{"formula": "α-MoCl3", "sg": "C2/m", "xc": "hybrid DFT (HSE06)", "calculated band gap [eV]": 3.38}
{"formula": "NaHTe", "sg": "C2", "xc": "DFT (r2SCAN)", "remark": "doubtful", "calculated band gap [eV]": 2.94}
{"formula": "CaMgAuAl", "sg": "Cmc21", "xc": "hybrid DFT (HSE06)", "calculated band gap [eV]": 0.00}
{"formula": "BAl4Sb5", "sg": "Cm", "xc": "hybrid DFT (HSE06)", "calculated band gap [eV]": 0.95}
{"formula": "CaCu2Te2", "sg": "P-3m1", "xc": "DFT (LDA)", "calculated band gap [eV]": 0.86}
{"formula": "Sr2GeO4 (strontium orthogermanate)", "sg": "I4/mmm", "xc": "AM05", "calculated band gap [eV]": 2.90}
{"formula": "Cs2H2STe", "sg": "Pm", "xc": "hybrid DFT (HSE06)", "calculated band gap [eV]": 3.61}
{"formula": "theta-manganese mononitride", "sg": "I4/mmm", "case": "ε_biax = +2.4% in the (001) plane", "xc": "WC", "calculated band gap [eV]": 0.00}
{"formula": "Pb2HgSn2S5", "sg": "R-3m", "xc": "hybrid DFT (HSE06)", "calculated band gap [eV]": 0.64}
{"formula": "W3Ta", "sg": "Ama2", "xc": "optB88-vdW", "calculated band gap [eV]": 0.00}
{"formula": "FrRb2Ag3Bi2", "sg": "R-3m", "xc": "MS2", "calculated band gap [eV]": 1.04}
{"formula": "LiAlSe2 (lithium aluminum diselenide)", "sg": "P-3m1", "case": "at the lattice parameters of LiAlS2", "xc": "DFT (LDA)", "calculated band gap [eV]": 1.58, "measured": "unstrained LiAlSe2 (Pna21): band gap = 3.6 eV (powder, optical band gap)"}
{"formula": "ordered Sr0.75Ca0.25F2", "sg": "Pm-3m", "xc": "optB88-vdW", "calculated band gap [eV]": 6.79}
{"formula": "Cu2InAlTe4", "sg": "I-42m", "xc": "DFT (r2SCAN)", "calculated band gap [eV]": 0.63}
{"formula": "Ge2N2O", "sg": "Imm2", "case": "+0.8% biaxial strain in the (001) plane", "xc": "DFT (LDA)", "calculated band gap [eV]": 2.62}
{"formula": "Hf3O", "sg": "R-3c", "xc": "HISS", "calculated band gap [eV]": 0.00}
{"formula": "AlBiO3", "sg": "C2/m", "case": "ε_biax = -1% in the (001) plane", "xc": "DD-r2SCANH", "calculated band gap [eV]": 4.41}
{"formula": "ordered In0.2Ga0.8As", "sg": "Imm2", "xc": "LC-ωPBE", "calculated band gap [eV]": 5.25, "measured": "In0.2Ga0.8As (alloy, F-43m): band gap = 1.13 eV (film, 300 K, direct; epitaxial single crystal on (100) GaAs, n = 1e17-1e18 cm-3, electroreflectance)"}
{"formula": "Hf2ZrTiO8", "sg": "I-42m", "xc": "DFT (LDA)", "calculated band gap [eV]": 3.43}
{"formula": "IrPt3Si8", "sg": "Pm-3m", "xc": "hybrid DFT (HSE06)", "calculated band gap [eV]": 0.00}
{"formula": "Y4ZnAl3", "sg": "P4/mmm", "xc": "hybrid DFT (HSE06)", "calculated band gap [eV]": 0.00}
{"formula": "Cd2HgSe3", "sg": "Imm2", "xc": "hybrid DFT (HSE06)", "calculated band gap [eV]": 0.92}
{"formula": "K2S2O5", "sg": "P21/m", "case": "(001)-plane biaxial strain: -2.25%, cell clamped out of plane", "xc": "hybrid DFT (HSE06)", "calculated band gap [eV]": 4.93}
{"formula": "Sr2Au", "sg": "Pnnm", "xc": "r2SCAN+D3(BJ)", "calculated band gap [eV]": 0.00}
{"formula": "Zr3TaC", "sg": "Pm-3m", "case": "at the lattice parameters of Ti3TaC", "xc": "TM", "calculated band gap [eV]": 0.00}
{"formula": "Cd4SSeTe2", "sg": "R3m", "case": "ε_biax = +1% in the (0001) plane", "xc": "DFT (PBEsol)", "remark": "doubtful: the gap is so narrow that the bands may be crossed or inverted", "calculated band gap [eV]": 0.09}
{"formula": "Co2Fe7", "sg": "P-31m", "xc": "hybrid DFT (HSE06)", "calculated band gap [eV]": 0.00}
{"formula": "CsZn4BiAs2", "sg": "P4/mmm", "xc": "DFT (LDA)", "calculated band gap [eV]": 0.00}
{"formula": "ordered Al0.6Ga0.4As", "sg": "Imm2", "xc": "HISS", "calculated band gap [eV]": 2.33}
{"formula": "CaLi2", "sg": "Fd-3m", "xc": "HSE12s", "calculated band gap [eV]": 0.00}
{"formula": "Cu2VTeS3", "sg": "Cm", "case": "ε_biax = +0.75% in the (001) plane", "xc": "HSE06+D3(BJ)", "calculated band gap [eV]": 0.00}
{"formula": "wurtzite InP", "sg": "P63mc", "xc": "hybrid DFT (HSE06)", "calculated band gap [eV]": 1.44, "measured": "InP (P63mc): band gap = 1.42 eV (nanostructure, 300 K, photoluminescence)"}